First-principles data

[r²SCAN] rhombohedral Pd5Cs2Se6 (space group R-3m, no. 166), element: Pd: average Pd 3d5/2 screening shift = 0.64 eV
[HSE06] orthorhombic KHgC2N2I (space group Cmcm, no. 63): calculated lowest direct bandgap = 3.68 eV
[r²SCAN+rVV10] rhombohedral AlAuS2 (space group R-3m, no. 166): electron effective mass m* = 0.32 m_0
[r²SCAN] monoclinic Ta3Rb4SbO12 (space group Pm, no. 6): highest piezoelectric coupling k² for thickness-longitudinal vibration = 30.8 %, maximum longitudinal piezoelectric strain coefficient = 42.8 pC/N, e33,max = 8.79 C/m², largest transverse piezoelectric stress coefficient e31,f of a film clamped in plane = 6.38 C/m², maximum piezoelectric voltage constant g33 = 49.4 mV m/N, max. harvester FoM e31,f²/ε = 46.2 GPa
[r²SCAN] tetragonal Au3SrGe (space group P4mm, no. 99): magnetic moment per atom = 0.00 Bohr magnetons per atom
[HSE06] trigonal Na2BaMgC2O6F2 (space group P-3m1, no. 164): calculated lowest direct bandgap = 6.19 eV, volumetric mass density = 3.53 g cm⁻³, decomposition energy (negative if stable) = 71 meV per atom
[r²SCAN] rhombohedral MoK2As2 (space group R-3, no. 148): volumetric mass density = 3.87 g cm⁻³, decomposition energy (negative if stable) = 235 meV per atom, energy of cohesion = 2.90 eV per atom, D(EF) = 0.65 per eV per atom
[r²SCAN] orthorhombic BiZnCa2As (space group Cmc21, no. 36): heat of formation = -0.96 eV per atom
[r²SCAN] LaCuTeS (space group P21/c): volumetric mass density = 6.33 g cm⁻³, decomposition energy (negative if stable) = -10 meV per atom, energy of cohesion = 4.77 eV per atom
[r²SCAN] rhombohedral PaY2BH4 (space group R3m, no. 160): volumetric mass density = 6.41 g cm⁻³, energy of cohesion = 4.33 eV per atom, D(EF) = 0.336 per eV per atom
[r²SCAN+rVV10] monoclinic TaOIBr (space group C2/m, no. 12): calculated lowest direct bandgap = 1.33 eV
[Boltzmann equation in PET-MAD, on a structure that the potential relaxed and DFT didn't] AlTaO4 (space group C2/m), temperature: 300: directionally averaged lattice contribution to the thermal conductivity at 300 K (MLFF + BTE) = 16.00 W/(m K), lattice thermal conductivity (LTC) along the highest-LTC direction, MLFF-based BTE, 300 K = 21.63 W/(m K), lattice thermal conductivity along the least conductive direction at 300 K (BTE, machine-learned potential) = 12.91 W/(m K), ratio of largest to smallest principal lattice thermal conductivity at 300 K from the phonon Boltzmann equation with a machine-learnt potential = 1.68, directionally averaged lattice thermal conductivity κL of the isotopically pure crystal at 300 K from the phonon BTE with an ML potential = 16.01 W/(m K), average phonon linewidth-to-frequency ratio at 300 K from the Boltzmann transport equation with a machine-learned interatomic potential = 1.5 % [experiment: thermal conductivity = 3.9 W/(m K) (polycrystal, 94.5% dense, 298 K, laser flash with DSC heat capacity)]